Simulation summary

Compound & Symmetry & Case & Method & Remark & Result & experiment \\
\hline
L10 IrV & P4/mmm & niobium atom occupying an iridium lattice site, on 1 of 16 sublattice sites & vdW-DF3-opt1 & - & substitution energy 1.0 eV & - \\
SrLaFeSnO6 & Pc & neutral O vacancy (site 4 of 6), 40-atom cell & PBEsol & not the ground state; doubtful & theoretical widest gap near the Fermi level 0.431 eV & - \\
ST12 germanium & - & (100)-oriented surface, H-capped slab of thickness 8.9 Å & PBEsol & - & electron affinity 4.0 eV & - \\
Cu$_{4}$YP$_{2}$ & P4$_{2}$/mnm & (001)-oriented surface, 3.7 Å thick & HISS & doubtful: it includes the strain energy of another functional's geometry & surface energy 1.3 J/m² & - \\
IrNi$_{2}$MgO$_{6}$ & R3 & neutral argon interstitial defect, relative to the pure elements, supercell of 40 atoms & r2SCAN & doubtful & formation energy 7.9 eV & - \\
Al$_{2}$Ti$_{3}$ & C2/m & - & r2SCAN & - & net magnetic moment 0.3 μB per atom & - \\
Cs$_{3}$GeF$_{7}$ & P4/mbm & neutral interstitial cesium, supercell of 44 atoms & DD-RSH-CAM & - & theoretical gap between filled and empty levels 5.511 eV; net spin moment of the cell 1 μB; largest spin moment on one atom 0.227 μB & - \\
α-HoSF & - & (100)-oriented surface, 3.7 Å thick & HSE12s & - & theoretical band gap 4.4 eV & - \\
ReZrS$_{4}$ & - & niobium atom occupying a rhenium lattice site in a sheet, on 1 of 6 sublattice sites & PBEsol & - & density of states within about 0.4 eV of the Fermi level 0.377 states/eV per atom & - \\
NiAu2In & P4/mmm & - & optB88-vdW & - & density of states within about 0.4 eV of the Fermi level 0.469 states/eV per atom & - \\
ZnNi$_{3}$Ta$_{2}$ & P6$_{3}$/mmc & - & HSE06 & doubtful: it includes the strain energy of another functional's geometry & formation energy -0.1 eV per atom & - \\
NiRu$_{5}$ & R32 & (10$\bar{1}$0)-oriented surface, 5.3 Å thick & PBEsol & - & surface energy 3.5 J/m² & - \\
Zr3CP & Cmcm & - & HSE06 & doubtful: it includes the strain energy of another functional's geometry & formation energy -1.2 eV per atom & - \\
La2C2N4ClF & Pm & - & PBEsol & - & volume 15 Å³ per atom & - \\
CuAl2-type In$_{2}$Ag & - & aluminum atom occupying an indium lattice site, 6.25% Al-doped & r2SCAN & doubtful: the k-mesh, or the interpolation on it, may be too coarse & density of states within about 0.4 eV of the Fermi level 0.344 states/eV per atom & - \\
WTa$_{2}$N$_{3}$ & P3 & neutral tantalum-site vacancy (6-fold site), supercell of 36 atoms & HSE03 & - & density of states within about 0.4 eV of the Fermi level 0.167 states/eV per atom & - \\
AlMoV$_{6}$ & Pm$\bar{3}$ & neutral aluminum-site vacancy, supercell of 32 atoms & r2SCAN+SOC & - & density of states within about 0.4 eV of the Fermi level 1.180 states/eV per atom & - \\
GaRh$_{6}$Sc$_{5}$ & Immm & (001)-oriented surface, 20.0 Å thick & MACE-MPA-0 (machine-learned potential) & - & surface energy 1.6 J/m² & - \\
tantalum triselenide (TaSe$_{3}$) & P2$_{1}$/m & yttrium atom occupying a tantalum lattice site (site 2 of 2), on 1 of 8 sublattice sites & r2SCAN+rVV10 & - & substitution energy -1.3 eV & - \\
CdInBr$_{3}$ & Pnma & (001)-oriented surface, 15.1 Å thick & HSE06 & - & theoretical smallest direct gap 2.943 eV & - \\
silver thioaluminate (AgAlS$_{2}$) & Pna2$_{1}$ & (010)-oriented surface, 7.9 Å thick & HSE06 & - & theoretical band gap 3.3 eV & AgAlS2 (I-42d): band gap 3.19 eV (the energy of the direct band-edge exciton, at 300 K, by thermoreflectance spectroscopy, on a single crystal) \\
AuAsTe & C2/m & (100)-oriented surface, 11.5 Å thick & SCAN+rVV10 & - & density of states within about 0.2 eV of the Fermi level 0.138 states/eV per atom & - \\
Ti$_{2}$PbCaO$_{6}$ & P4mm & neutral calcium antisite on the titanium site (site 2 of 2), relative to the pure elements, supercell of 40 atoms & r2SCAN+rVV10 & - & formation energy 7.4 eV & - \\
GaIn$_{6}$P$_{7}$ & R3 & antimony atom occupying a phosphorus lattice site (site 3 of 3), on 1 of 14 sublattice sites & r2SCAN & - & lattice constant a 11.00 Å; lattice constant c 10.21 Å; mean distance from the doped site to its 4 nearest neighbours 2.727 Å; change in volume per atom 2.387 % & - \\
ScCaRaSbO$_{6}$ & F$\bar{4}$3m & - & r2SCAN-L & doubtful & hole mass (harmonic mean over directions) 1.309 m_e & - \\
BaCu2Ga5 & Immm & - & PBEsol & - & formation energy -0.3 eV per atom & - \\
strontium orthovanadate (Sr$_{3}$V$_{2}$O$_{8}$) & C2 & - & PBEsol & - & theoretical band gap 3.7 eV & Sr3V2O8 (R-3m): optical gap 3.75 eV (powder, diffuse reflectance edge) \\
VTaSi$_{2}$P$_{2}$ & P4mm & - & r2SCAN+SOC & - & density of states within about 0.4 eV of the Fermi level 0.224 states/eV per atom & - \\
Al$_{2}$MgSe$_{4}$ & I$\bar{4}$ & neutral magnesium-site vacancy, supercell of 35 atoms & PBEsol+D3(BJ) & - & net spin moment of the cell 2 μB; largest spin moment on one atom 0.222 μB & - \\
Ag3Te2 & P-421m & (001) surface, 5.1 Å film & BLYP & doubtful: it includes the strain energy of another functional's geometry & surface energy 0.1 J/m² & - \\
AlAg$_{5}$La$_{6}$ & - & (010) slab, roughly 8 Å in thickness, a {110} face of the cubic parent, outermost silver substituted with gold & PBEsol+D3(BJ) & - & density of states within about 0.2 eV of the Fermi level 0.931 states/eV per atom & - \\
ordered LaPt$_{2}$Ga$_{1.5}$Al$_{0.5}$ & P$\bar{4}$m2 & calcium atom occupying a lanthanum lattice site, on 1 of 8 sublattice sites & PBEsol & - & substitution energy 0.5 eV & - \\